HCl in Fm-3m, external pressure of 1.5 GPa / LDA / volume 10.4 Å³ per atom; vs observed: HCl (Cmc21) at ambient pressure: volume 19.77 Å³/atom (diffraction)
beta-ZrSi, +0.75% uniaxial deformation along [100] / HISS / volume 17.4 Å³ per atom; vs observed: unstrained ZrSi (Cmcm): volume 17.49 Å³/atom (diffraction)
RbYbO2 in R-3m / PBEsol / volume 15.9 Å³ per atom; vs observed: volume 16.15 Å³/atom (diffraction)
NbCu2CoAl2 in Pmma, -2% uniaxial strain along [010] / PET-MAD-S 1.6 (machine-learned potential) / volume 13.0 Å³ per atom
ordered SnSi0.5Ge2.5C in Cm, biaxial ε∥ = -1%, (001) plane / PBEsol / volume 19.2 Å³ per atom
Ta3Ag in Pm-3n / EAM (force field) / volume 18.7 Å³ per atom
NbNiSi3 in Cmmm, -0.8% uniaxial deformation along [001] / r²SCAN+rVV10 / volume 14.1 Å³ per atom
Ge in P43212 / PBEsol / volume 20.4 Å³ per atom; vs observed: volume 20.45 Å³/atom (diffraction)